DFT results

r²SCAN predicts that SrMg(CO₃)₂ in R-3c, no. 167 has a density of 3.36 g/cm³, an energy above competing phases of 11 meV/atom and a cohesive energy of 5.90 eV/atom.
r2SCANh gives NdVO4 in I41/amd (remark: 4f moments left out) a net magnetic moment of 0.00 μB/atom.
r²SCAN gives Cu₃Cl₄ in P-43m, no. 215 a largest atomic moment of 0.25 μB, a magnetisation of 0.08 T, a size of the spin polarisation at Fermi level of 85 % and a lead of parallel spins over the best other order of 5.5 meV per magnetic atom.
r²SCAN predicts that ZrRu₃B₂ in P6/mmm, no. 191 has a formation energy of -0.50 eV/atom.
r²SCAN predicts that Zr₂NiAs in Pmmn, no. 59 has a net magnetic moment of 0.00 μB/atom.
r2SCAN+rVV10 gives Ba₃P₄ in Fdd2, no. 43 a density of 4.26 g/cm³, an energy above competing phases of -36 meV/atom and a cohesive energy of 4.17 eV/atom.
HSEsol gives Rb2PdAs2 in Cmcm a computed least direct gap of 1.76 eV, a density of 4.72 g/cm³ and an energy above competing phases of -92 meV/atom.
HSE06 predicts that PaTaO₅ in C2/c, no. 15 has a computed least direct gap of 4.42 eV.
r²SCAN gives LaZrSn in I4/mmm, no. 139 a shear modulus of 38 GPa and a Young's modulus of 95 GPa.
r²SCAN predicts that RbCd3RhO5 in P2/m has a shear modulus of 49 GPa and a Young's modulus of 132 GPa.
r²SCAN predicts that Na₄Mn₂O₅ in Fddd, no. 70 has a density of 3.61 g/cm³, an energy above competing phases of -29 meV/atom and a cohesive energy of 4.18 eV/atom.
r2SCAN+rVV10 gives HgHfF₆ in R-3, no. 148 a bulk modulus of 26 GPa.
r2SCAN+U gives MnF₄ in Pmmn, no. 59 a formation energy of -2.43 eV/atom. In the lab, MnF4 (phase not stated) shows a formation enthalpy of -1108 kJ/mol, or -2.297 eV/atom (298 K).
r²SCAN gives Ta₃Co₃C in Fd-3m, no. 227 (remark: the magnetic order is undecided) a net magnetic moment of 0.61 μB/atom.
r²SCAN gives SiAs₂ in P-42m, no. 111 a volume of 22.2 Å³/atom. Measurements on SiAs2 (Pa-3) find a volume of 18.21 Å³/atom (diffraction).
HSE06 gives Ba₂LuPaO₆ in Fm-3m, no. 225 a computed least direct gap of 5.40 eV.
r²SCAN predicts that LaVGe in P4/nmm has a volume of 23.6 Å³/atom.
r²SCAN gives PbIr₂S₄ in Fd-3m, no. 227 a bulk modulus of 109 GPa.
HSE06+D3 gives BiSeBr in Pnma a computed least direct gap of 2.35 eV, a computed band gap with spin-orbit coupling of 1.45 eV, a density of 7.27 g/cm³ and an energy above competing phases of -21 meV/atom. When it is measured, the optical gap is 1.54 eV (light polarised E perpendicular to c) and the density is 6.94 g/cm³ (298 K, X-ray). When BiSeBr (Pnma) is measured, the smallest direct gap is 1.54 eV (film, room-temperature photoluminescence peak).
PBE gives MnFe₄Si₃ in Im-3m, no. 229 a formation energy of -0.44 eV/atom.
r²SCAN gives ZnBe₃O₄ in Pmn2₁, no. 31 a density of 4.10 g/cm³, an energy above competing phases of 47 meV/atom and a cohesive energy of 5.62 eV/atom.
DD-RSH-CAM with spin-orbit coupling gives Na₂In₂GeSe₆ in Cc, no. 9 a computed excess of the least direct gap over the band gap by DD-RSH-CAM of 0.00 eV.
PBE predicts that Co₂NiSi₆ in P-3m1, no. 164 has a net magnetic moment of 0.00 μB/atom.
r²SCAN predicts that CaOsSiO5 in C2/c has a volume of 11.8 Å³/atom.
r²SCAN predicts that Sr2LuSbO6 in I4/m has a formation energy of -2.94 eV/atom.
r²SCAN predicts that Mg₂Ni₃O₅ in C2/m, no. 12 has a shear modulus of 115 GPa and a Young's modulus of 287 GPa.
HSE06 predicts that vacancy-ordered double perovskite Cs2SnBr6 in Fm-3m has a computed least direct gap of 2.36 eV.
r²SCAN gives Ga5Al7O18 in P1 a density of 5.10 g/cm³, an energy above competing phases of 14 meV/atom and a cohesive energy of 5.80 eV/atom.
PBE gives epsilon-FeO(OH) in Pmn21 a density of 4.37 g/cm³, an energy above competing phases of 45 meV/atom and a cohesive energy of 4.51 eV/atom. In the lab, FeO(OH) (α, goethite, Pnma) shows a density of 4.269 g/cm³ (at STP).
r²SCAN predicts that TlNb(CN)3 in P-3m1 has a volume of 18.3 Å³/atom.
r²SCAN predicts that DyMgPd₂ in Fm-3m, no. 225 has a density of 8.83 g/cm³, an energy above competing phases of 29 meV/atom and a states at Fermi level of 0.48 per eV per atom.
r²SCAN predicts that LaHf₄Zn₈ in P6/mmm, no. 191 has a density of 9.82 g/cm³, an energy above competing phases of 18 meV/atom, a cohesive energy of 3.45 eV/atom and a states at Fermi level of 0.63 per eV per atom.